Simulation summary

- CrNi4 (I4/m): GGA-PBEsol min. optical phonon freq. at Γ (imag. as negative) 213.3 1/cm
- KNi<sub>2</sub>Se<sub>2</sub> (I4/mmm), at 4 GPa: GGA-PBEsol a 3.823 angstrom, c 12.21 angstrom, density 5.852 g/cm3, mean nearest-neighbor separation 2.501 angstrom, shortest Ni–neighbor distance in the first coordination shell 2.323 angstrom, longest Ni bond length in the first coordination shell 2.323 angstrom [observed: KNi2Se2 (tetragonal ThCr2Si2-type, I4/mmm) at ambient pressure: a = 3.91, c = 13.414 Å (powder, diffraction)]
- Nb<sub>2</sub>Pt (I4/mcm), under biaxial strain of -0.8% in the (001) plane: MS-PBEl volume 17.3 Å^3/atom
- V6Nb (R-3): BEEF-vdW calculated band gap 0.00 eV
- half-Heusler YbPtSb: LAK (remark: 4f levels left out) calculated band gap 0.00 eV
- Al<sub>4</sub>PAs<sub>3</sub> (R3m), under biaxial strain of +2% in the (0001) plane: r²SCAN (remark: without LO-TO splitting) highest optical phonon frequency at Γ 436 1/cm
- ZrIn<sub>3</sub> (I4/mmm), under biaxial strain of +1.2% in the (001) plane: r²SCAN a 4.306 angstrom, c 9.814 angstrom, density 7.950 g/cm3, mean nearest-neighbor separation 3.045 angstrom, shortest In–neighbor distance in the first coordination shell 3.045 angstrom, longest In bond length in the first coordination shell 3.264 angstrom [observed: unstrained ZrIn3 (I4/mmm): a = 4.248, c = 9.785 Å (powder X-ray diffraction)]
- Zr<sub>2</sub>Cd (I4/mmm): HSEsol volume 21.8 Å^3/atom
- CaSc2O4 (Cmcm): r2SCAN+D3(BJ) volume 11.7 Å^3/atom [observed: CaSc2O4 (Pnma): volume 11.80 Å³/atom (diffraction)]
- InGa<sub>3</sub>SbAs<sub>3</sub> (Pm): GGA-PBEsol polycrystalline longitudinal elastic wave velocity v<sub>l</sub> 4.364 km s⁻¹, aggregate shear-wave velocity V<sub>S</sub> 2.462 km s⁻¹, Θ<sub>D</sub> (elastic) 277.3 K
- ReVS3Se (P3m1): r2SCAN+D3(BJ) (remark: without LO-TO splitting) highest optical phonon frequency at Γ 434 1/cm
- Mg<sub>4</sub>Te<sub>5</sub>O<sub>3</sub> (R3): HSE hole effective mass (harmonic mean over directions) 0.492 mₑ
- B20 cobalt monosilicide, -1.2% strain applied along the [110] axis: HSE12s calculated band gap 0.00 eV
- WPd<sub>3</sub> (I4/mmm), at 5 GPa: optB86b-vdW volume 14.5 Å^3/atom
- Cd<sub>3</sub>ZnSe<sub>4</sub> (R3m): HSE calculated band gap 1.58 eV
- 2H-SnS2 (P-3m1), +1.5% shear strain between [0001] and [11-20]: HSE06+D3 (remark: without LO-TO splitting) highest optical phonon frequency at Γ 354 1/cm [observed: unstrained SnS2 (P-3m1): highest zone-centre phonon 339 cm⁻¹ (single crystal, room-temperature far-infrared reflectivity)]